Calculated properties

wurtzite MgTe (shear strain of +5.4% between the [1-100] and [11-20] directions) was studied in LDA, where its theoretical band gap Eg equals 2.01 eV. Measurements on unstrained MgTe (β, wurtzite, P63mc) find a band gap of 3.49 eV (direct).
MoSnPtSe6 (space group P3m1) was studied in LDA, where its theoretical band gap Eg equals 0.00 eV.
GaNiHf (space group P-62m) ((0001)-plane biaxial strain: +3%) was studied in PET-OMat-S (machine-learned potential), where its E(ε) − E(0) equals 10.57 meV/atom and its avg. in-plane stress (+ = tension) equals 3.755 GPa.
Na2K2PoS (space group P4/nmm) was studied in PBEsol (remark: without LO-TO splitting), where its highest optical phonon frequency at Γ equals 232 cm^-1.
Within PBEsol, CoPt3 (space group I4/mmm) is found to have an elastic tensor component C12 of 231.7 GPa, an elastic tensor component C13 of 212.6 GPa, an elastic tensor component C33 of 365.1 GPa, an elastic tensor component C44 of 129.6 GPa, a maximum local spin moment of 1.886 μ_B and a MAE per atom (> 0 for easy axis) of 0.738 meV/atom. As measured, CoPt3 (Pm-3m) has an ordered moment of 1.64 μB (for Co, polarized neutron diffraction).
BeCd5Se6 (space group P3m1) was studied in SevenNet-l3i5 (machine-learned potential), where its elastic tensor component C44 equals 12.58 GPa, its Poisson's ratio (Hill) equals 0.385, its isotropic aggregate VP equals 3.466 km s⁻¹, its aggregate shear-wave velocity VS equals 1.501 km s⁻¹ and its Debye temperature (elastic) equals 166.3 K.
B5N3PAs (space group Imm2) was studied in r2SCAN, where its E_f equals -0.37 eV atom⁻¹.
SrTiH4 (space group R-3m) was studied in MACE-MPA-0 (machine-learned potential), where its E_f equals -0.38 eV atom⁻¹.
Within HISS, GaIn6As7 (space group R3) is found to have a theoretical minimum direct band gap of 0.919 eV and a harmonic mean of the directional hole effective masses of 0.111 m_0.
Within r2SCAN, PtRhV4 (space group F-43m) is found to have a D(E) averaged from about 0.2 eV below to about 0.2 eV above EF of 0.833 states/eV per atom.
Within HSE06, CrPSiO (space group Pmc21) (spins 90° spiral) is found to have a theoretical band gap Eg of 0.00 eV.
Within r2SCAN, Mo3Hf2Ta3C8 (space group P2/m) is found to have a lowest ω_opt(Γ) (< 0 if imaginary) of -184.1 cm^-1.
Within PET-OMat-S (machine-learned potential), Al4CuCo2Pt (space group R-3m) is found to have a volume per atom of 12.8 A^3/atom.
Within HSE06, PtPd3CoAl5 (space group Pmm2) is found to have a theoretical band gap Eg of 0.00 eV.
Within GW (G0W0@PBE), body-centered cubic Ge (space group Im-3m) is found to have a D(E) averaged from about 0.2 eV below to about 0.2 eV above EF of 0.489 states/eV per atom and a Fermi velocity averaged over the Fermi surface of 15.97 10⁵ m/s.
Within r2SCAN, Al3Ni2CoZr2Hf (space group Amm2) is found to have a lattice parameter a of 3.510 Å, a lattice constant b of 11.76 Å, a c lattice constant of 6.818 Å, a crystallographic density Dx of 7.296 g cm⁻³, a ⟨dNN⟩ of 2.558 Å and a distance from aluminum to the closest atom in its first coordination shell of 2.423 Å.
PtMn3N (space group P-4m2) was studied in LDA, where its E_f equals -0.44 eV atom⁻¹.
In2Sc2SeS5 (space group Cm) was studied in B1WC, where its theoretical minimum direct band gap equals 1.950 eV.
SnCs2Cl4I2 (space group I4/mmm) was studied in PET-MAD-S 1.6+D3(BJ) (machine-learned potential), where its volume per atom equals 34.9 A^3/atom.
Within r2SCAN, MgCa4Se5 (space group R-3m) is found to have a harmonic mean of the directional hole effective masses of 0.486 m_0.
Within MVS, Fe2WNb3 (space group P4/mmm) (alternating spin-up and spin-down (100) planes) is found to have a D(E) averaged from about 0.4 eV below to about 0.4 eV above EF of 1.069 states/eV per atom and a maximum local spin moment of 2.444 μ_B.
Within HSE12, C10H6O2 (space group P-1) (at 0.5 GPa) is found to have a theoretical band gap Eg of 4.07 eV.
C2H8ClNOGe (space group P-1) (on the lattice of C2H8ClNOSi) was studied in HSE06+D3(BJ), where its theoretical minimum direct band gap equals 5.529 eV.
Within r2SCAN, NiPtScGe2 (space group I-4m2) is found to have a D(E) averaged from about 0.2 eV below to about 0.2 eV above EF of 0.730 states/eV per atom.